aluminum was studied in LDA, where its volume equals 15.8 Å3/atom. When Al (Fm-3m) is measured, the volume is 16.60 Å³/atom (diffraction).
Within AM05, V4Mo3 in #166 is found to have a density of states within about 0.2 eV of the Fermi energy of 0.888 states/eV per atom.
Within PBEsol, ordered LiMg0.5Hg0.5F3 in #146 (uniaxial [0001] strain of +2%) is found to have a theoretical VBM–CBM gap of 2.96 eV.
LuMn2O6 in #162 was studied in r2SCAN, where its net magnetic moment μ equals 0.56 μB/atom.
Y3Sc2InN6 in #12 was studied in TM, where its m_h* (harmonic average over directions) equals 0.462 m0.
TiIr2Au in #123 was studied in PBEsol, where its minimum optical phonon frequency ω_min at the Γ point (imaginary modes negative) equals 103.8 cm⁻¹, its phonon resistivity ρ_ph perpendicular to c at T = 300 K equals 18.50 μΩ·cm, its c-axis ρ_e-ph at 300 K equals 22.51 μΩ·cm, its electron-phonon coupling constant λ equals 0.321 and its electronic mean free path ℓ at 300 K equals 6.250 nm.
Within PET-OMat-S (machine-learned potential), La2TiNbGe2 in #115 is found to have a c44 of 27.87 GPa, a polycrystalline Poisson's ratio ν (Hill average) of 0.319, an isotropic aggregate V_P of 3.868 km s⁻¹, a transverse sound velocity v_t of the polycrystalline aggregate of 1.995 km s⁻¹ and a Debye temperature derived from elastic moduli of 230.0 K.
Within HSE03, K2BaPtO4 in I-4m2 (remark: doubtful) is found to have a theoretical minimum direct band gap of 0.362 eV.
AgInSe in Cmcm was studied in PET-MAD-S 1.6 (machine-learned potential) (remark: doubtful: it relaxed to a cell whose proportions differ from the given one's by over 8%), where its volume equals 25.0 Å3/atom.
Within rMS-RPBEl, TiRh2Zn in Fm-3m is found to have a volume of 13.9 Å3/atom.
Zr8Fe3Ge in #89 was studied in r²SCAN+rVV10, where its net magnetic moment μ equals 0.29 μB/atom.
ZnBr3 in C2 was studied in PBEsol, where its static dielectric constant κ equals 6.2.
Within r2SCAN, CoNi3 in #123 is found to have a density of states within about 0.4 eV of the Fermi energy of 1.023 states/eV per atom, a spin polarization ratio near the Fermi energy of -72.39 % and a maximum spin magnetic moment on a single atom of 1.962 Bohr magnetons. In experiments on CoNi3 (Fm-3m), the ordered moment is 1.9 μB (for Co, neutron diffraction).
SrHfAu2Ga2 in #187 was studied in rSCAN, where its density of states within about 0.2 eV of the Fermi energy equals 0.281 states/eV per atom.
RhPd5 in #123 was studied in PBEsol, where its minimum optical phonon frequency ω_min at the Γ point (imaginary modes negative) equals 73.42 cm⁻¹.
Within r²SCAN+rVV10, ordered W0.5Mo0.5S0.25Se1.75 in #156 is found to have an E_form of -0.72 eV per atom.
NbAs in I41md (+2% biaxial strain in the (110) plane) was studied in PBEsol, where its volume equals 17.7 Å3/atom. Experiment gives unstrained NbAs (I41md) a volume of 17.39 Å³/atom (diffraction).
Within PBEsol, Ca2Co4B4ON in #65 (uniaxial [100] strain of -2.4%) (remark: without LO-TO splitting) is found to have a highest phonon wavenumber at q = 0 (without LO–TO splitting) of 1196 cm⁻¹.
Within PBEsol, Ca2IrRhAg in Cm is found to have a volume of 20.7 Å3/atom.
Within SCAN, HfAuAl in #216 (ε_biax = +0.5% in the (001) plane) is found to have a strain-induced change in total energy of 0.677 meV/atom and an average of the two in-plane principal stresses (tension taken as positive) of 1.103 GPa.
ZnPb2Br5Cl in #8 was studied in r2SCAN, where its average nearest-neighbor distance at the 6-coordinate Zn site equals 2.648 Å.
NiPtSb2 in P-3m1 was studied in HSEsol, where its theoretical VBM–CBM gap equals 0.00 eV.
Within HSE06, NiCu in #187 (with the lattice vectors of PdCu) is found to have a theoretical VBM–CBM gap of 0.00 eV.
SnSiC in #44 was studied in PBEsol, where its minimum optical phonon frequency ω_min at the Γ point (imaginary modes negative) equals 85.10 cm⁻¹.